DFT results

LDA gives Ti2RuPt3Si4 (P-4m2) (under 15 GPa) a calculated electronic band gap of 0.0 eV. PET-OMAD-S (machine-learned potential) gives TiSiC2 (R3m) (R3m order with 38% unlike pairs) a formation energy from the elements of -0.1 eV per atom. r²SCAN gives SrPbGeSe4 (Ama2) a calculated electronic band gap of 1.8 eV. GGA-PBEsol gives NiGe (P213) an atomic volume of 13 Å3/atom. When NiGe (Pnma) is measured, the volume is 13.40 Å³/atom (diffraction). rMS-RPBEl gives Ca4N2HBr (R-3m) a calculated direct gap E_g,dir of 2.475 eV. r²SCAN gives Ga5AlN3P3 (P3m1) a formation energy from the elements of -0.4 eV per atom. EAM (force field) predicts that MoAu5 (P2/m) (+1.6% biaxial strain in the (001) plane) has an energy relative to the unstrained structure of 1.475 meV atom⁻¹ and a mean in-plane stress (negative in compression) of 0.802 GPa. rev-vdW-DF2 predicts that C2F6O (P21/m) has a calculated direct gap E_g,dir of 3.398 eV. GGA-PBEsol predicts that CaLaAu2Pb2 (P-3m1) has an incompressibility of 63 GPa. PBEsol+DMFT predicts that ordered Nb3Al0.5Ga0.5 (Pm-3) has a max. long-lived d moment (PM state) of 0.161 μB, a largest instantaneous d-shell moment m_inst of 1.738 μB and a quasiparticle mass enhancement 1/Z of 1.133. r2SCAN+rVV10 gives Li4BaAs2 (R-3m) a calculated electronic band gap of 1.0 eV. r²SCAN predicts that Ba3FeNb2O9 (P-3m1) has a spin polarisation in the vicinity of the Fermi level of -97.97 % and a max. atomic spin moment m_s of 3.706 μB. HSE06 predicts that NpSn3 (P4/mmm) ((100) in-plane biaxial strain of +1.5%) has a magnetization M of 0.0 μ_B/atom. r2SCAN+D3(BJ) predicts that C7H10N2O2 (P-1) (under 2 GPa) has a cell parameter a of 5.766 angstrom, a lattice parameter b of 5.906 angstrom, a unit-cell edge length c of 10.32 angstrom, a theoretical density of 1.647 g/cm3, an average distance from each atom to its closest neighbor of 1.120 angstrom and a distance from carbon to the closest atom in its first coordination shell of 1.080 angstrom. rMS-RPBEl gives CaCuAs (P4/nmm) a formation energy from the elements of -0.7 eV per atom. AM05 predicts that Hf5Al2C3 (R-3m) has an electronic density of states near the Fermi level (within about 0.2 eV) of 0.243 states/eV per atom.